Experiment gives AlP (F-43m) an electronic permittivity of 7.54 and a refractive index of 3 (zincblende, 300 K).
Task: estimate the GGA-PBEsol result for zinc-blende AlP.
Answer: mean electronic relative permittivity 8.304, long-wavelength refractive index (mean over directions) 2.882 and birefringence (extraordinary less ordinary index) 0.000

Task: estimate the r²SCAN result for YSc2InN4 [I-4m2] (remark: doubtful).
Answer: mean electronic relative permittivity 8.916 and long-wavelength refractive index (mean over directions) 2.986

Task: estimate the PBE+D3(BJ) result for ordered MoSe1.5Te0.5 [P3m1] (-1% biaxial strain parallel to (0001)) (remark: doubtful).
Answer: mean electronic relative permittivity 15.67 and long-wavelength refractive index (mean over directions) 3.959

Q: What does GGA-PBEsol give for K2PtC2 [P-3m1] (remark: doubtful)?
A: The mean electronic relative permittivity is 9.534 and the long-wavelength refractive index (mean over directions) is 3.088.